Calculated properties

When a neutral aluminum vacancy defect (VAl) (next to 3 As and 1 Sb) in In3Al2As3Sb2 in Cm (30 atoms per supercell, pure elements as reference) is calculated with MACE-MPA-0 (machine-learned potential), the ΔEf is 2.02 eV.
We ran DFT (PBEsol) on the neutral silicon self-interstitial (Si(i)) in CoNiSi4 in P-1 (36 atoms per supercell, pure elements as reference) and found that its ΔEf is 3.77 eV.
When the (110) surface of galena (PbS) in Fm-3m (8.3 Å film) is calculated with HSEsol, the IP is 5.10 eV. Experimentally, PbS (Fm-3m) has an ionisation energy of 5 eV (photoemission threshold).
When ilmenite NiTiO3 in R-3 is calculated with CHGNet 0.3.0 (machine-learned potential), the volume is 10.4 Å3/atom. When it is measured, the volume is 10.08 Å³/atom (diffraction).